Computed values

Calculations on tetragonal Ca$_7$Fe$_4$Pb$_{13}$ (#83) with PBE yield a V/N of 27.9 Å3/atom.

Calculations on TaSiC2 (P3m1) with PET-OMAD-S (machine-learned potential) yield a V/N of 12.2 Å3/atom.

Calculations on tetragonal Fe$_2$Co$_3$Ag$_3$ (#99) (uniaxial [001] strain of -0.75%) with EAM (force field) yield a V/N of 13.7 Å3/atom.

Calculations on MgO (P42/mnm) with PET-MAD-S 1.6 (machine-learned potential) yield a V/N of 12.4 Å3/atom. In experiments on MgO (Fm-3m), the volume is 9.34 Å³/atom (296 K, diffraction).

Calculations on ZnSiN2 (P3m1) (+0.5% uniaxial strain along [0001]) with PBEsol yield a V/N of 10.5 Å3/atom.

With PET-OMat-S (machine-learned potential), we obtain for orthorhombic BAlAsSb (#25) a V/N of 21.3 Å3/atom.

Calculations on tetragonal Ag$_3$NiO$_3$ (#136) with PBE+U yield a V/N of 12.9 Å3/atom.

Calculations on orthorhombic In$_3$GaPSb$_3$ (#25) (biaxial ε$_∥$ = +1.5%, (001) plane) with PBEsol+D3 yield a V/N of 31.0 Å3/atom.